Within PET-OMAD-S (machine-learned potential), ZrVC2 (P4/mmm) is found to have a Hill shear modulus of 158.5 GPa, a VRH Young's modulus of 393.3 GPa, a C11 of 463.8 GPa, a C12 of 184.9 GPa, a C13 of 104.9 GPa and a C33 of 556.2 GPa.
2H-SnS2 (P-3m1) (+1% biaxial strain in the (0001) plane) was studied in GW (G₀W₀@PBE), where its calculated minimum direct band gap equals 2.127 eV. Measurements on unstrained SnS2 (P-3m1) find a smallest direct gap of 2.88 eV (optical measurement).